[PBEsol] CoFeMn (I4mm) (remark: doubtful): lattice constant c = 8.534 Å
[vdW-DF-C09] Ni2Ir3CoSi3 (P3m1) (remark: doubtful: it includes the strain energy of another functional's geometry): formation energy = -0.06 eV/atom
[PBE] TiSiO4 (Cmmm), -0.75% uniaxial deformation along [100]: lattice constant a = 6.248 Å, lattice constant b = 6.356 Å, lattice constant c = 2.814 Å, density = 4.158 g/cm³, mean distance to the nearest neighbour = 1.835 Å, shortest distance from Ti to its first shell of neighbours = 1.924 Å
[vdW-DF-C09] Nb4HfC5 (R-3m), (0001)-plane biaxial strain: +1.2% (remark: doubtful): density of states within about 0.2 eV of the Fermi level = 0.244 states/eV per atom
[r2SCAN] MoSi3C4 (P3m1): formation energy = -0.03 eV/atom
[PET-OMat-S (machine-learned potential)] In2AuSb3 (Cm), Cm order: formation energy = -0.01 eV/atom
[r2SCAN] TaK2SbO6 (P4/mmm) (remark: doubtful): calculated smallest direct gap = 2.195 eV
[PBE] Fe2IrNi5 (I4/mmm), at 16 GPa: lattice constant a = 4.969 Å, lattice constant c = 7.113 Å, density = 11.30 g/cm³, mean distance to the nearest neighbour = 2.484 Å, shortest distance from Ir to its first shell of neighbours = 2.484 Å, longest distance from Ir to its first shell of neighbours = 2.500 Å
[PBEsol] Ni2Pd (Immm), spin polarization neglected (remark: doubtful: it includes the strain energy of another functional's geometry): energy relative to the ferromagnetic start = 65.75 meV per Ni atom
[PBEsol] MgCdZn2S4 (Pm): electron effective mass = 0.17 m_e
[r2SCAN] IrRuO4 (P-42_1m), (110)-plane biaxial strain: -3%: strain normal to the (110) plane = 1.661 %
[PET-MAD-S 1.6 (machine-learned potential)] Al2Ga4InYN8 (Pm), +2.4% uniaxial deformation along [100]: volume = 12.5 Å³/atom
[optB86b-vdW] SnCd2MgO4 (Amm2): hole mass (harmonic mean over directions) = 0.638 m_e
[PBEsol] CoMnSc12Te4 (P-62m), at 8 GPa: density of states within about 0.4 eV of the Fermi level = 0.960 states/eV per atom
[LDA] MnNi2O3 (P-3m1), on the lattice of CuNi2O3: magnetic moment = 1.03 μB/atom
[HSE06@PBE] Al2GeSiO7 (Cm), +1% biaxial strain in the (001) plane: calculated smallest direct gap = 5.308 eV
[rev-vdW-DF2] NbWSe3Te (P3m1), +2% biaxial strain in the (0001) plane: density of states within about 0.2 eV of the Fermi level = 0.517 states/eV per atom, energy relative to the unstrained cell = 9.505 meV/atom, mean in-plane stress, positive in tension = 3.419 GPa
[r2SCAN+D3(BJ)] CdCl2 (R-3m): volume = 24.8 Å³/atom [experiment: volume 24.94 Å³/atom (diffraction)]
[PBE] In2PO5 (P-1), -1.5% (001) biaxial strain, out-of-plane dimension fixed: electron effective mass = 0.62 m_e
[PBE] GeAsSe, ultrathin sheet, +2% in-plane uniaxial strain perpendicular to the shortest lattice vector, other dimensions fixed: lowest optical phonon at the zone centre (negative if imaginary) = 27.76 cm⁻¹
[r2SCAN] NiMg3Ge2O8 (P-3m1): largest spin moment on one atom = 1.740 μB
[EAM (force field)] Fe (Fm-3m): shear modulus (Hill average) = 28.67 GPa, Young's modulus (Hill average) = 78.59 GPa, elastic constant C11 = 105.5 GPa, elastic constant C12 = 98.75 GPa, elastic constant C44 = 80.00 GPa [experiment: Fe (Im-3m): shear modulus 81.4 GPa (polycrystal, 293 K, soft), Young's modulus 211 GPa (electrolytic iron)]
[LDA] TiZnPbS4 (R3m): volume = 21.3 Å³/atom
[PBE] CeB3C3 (R3m): magnetic moment = 0.04 μB/atom